Simulation summary

* α-Sn (Fd-3m), at 6 GPa: LDA density of states within about 0.2 eV of the Fermi energy 0.026 states/eV per atom
* RbWP2F (P4/mmm, #123): PET-MAD-S 1.6 (machine-learned potential) lowest ω_opt(Γ) (< 0 if imaginary) -69.98 1/cm
* neodymium orthoferrite (NdFeO3): PBE+U mean atomic volume 12 Å3/atom [experiment: volume = 11.82 Å³/atom (293 K, diffraction)]
* Nd2PdO4 (I4/mmm), on the lattice of Nd2CuO4: PBE average nearest-neighbour interatomic distance 2.034 angstrom, ⟨dNN⟩ (Pd site, 4-fold coordination) 1.884 angstrom
* R8 Ge (R-3), -2.25% biaxial strain in the (11-20) plane: PET-OMat-S (machine-learned potential) mean atomic volume 21 Å3/atom [experiment: unstrained Ge (Fd-3m): volume = 22.64 Å³/atom (298 K, diffraction)]
* HfTiSi2 (Pmc21), -2.4% uniaxial strain along [100]: optB88-vdW density of states within about 0.2 eV of the Fermi energy 0.303 states/eV per atom
* Cu2InGaO4 (P-3m1, #164): HSE06 theoretical smallest direct gap 3.015 eV
* InBPSb (R3m, #160): PBE+D3(BJ) mean atomic volume 22 Å3/atom
* Sr2PtPd3As4 (Cm, #8), (001) biaxial strain, ε = -1.2%: PET-MAD-S 1.6 (machine-learned potential) mean atomic volume 20 Å3/atom
* In3GaP4 (P-43m, #215): LDA (remark: without LO-TO splitting) top zone-centre optical mode 334 1/cm
* Ti3CN2 (C2/m), -2% biaxial strain in the (001) plane: PBEsol mean atomic volume 9 Å3/atom
* SnPbGe2 (R3m): r2SCAN density of states within about 0.2 eV of the Fermi energy 0.078 states/eV per atom
* Be12Mn (I4/mmm, #139): PBEsol (remark: doubtful: it includes the strain energy of another functional's geometry) E_f -0.1 eV per atom
* CoB (Pnma, #62), -3.6% uniaxial deformation along [100]: PBEsol mean atomic volume 7 Å3/atom [experiment: unstrained CoB (Pnma): volume = 7.86 Å³/atom (diffraction)]
* P (Cmce, #64), (010) biaxial strain, ε = -0.5%: LDA density of states within about 0.2 eV of the Fermi energy 0.060 states/eV per atom, strain-induced change in total energy 0.462 meV atom⁻¹, mean biaxial stress (tension positive) -0.762 GPa
* Pb2ZrTiO6 (Fm-3m): rSCAN theoretical smallest direct gap 2.882 eV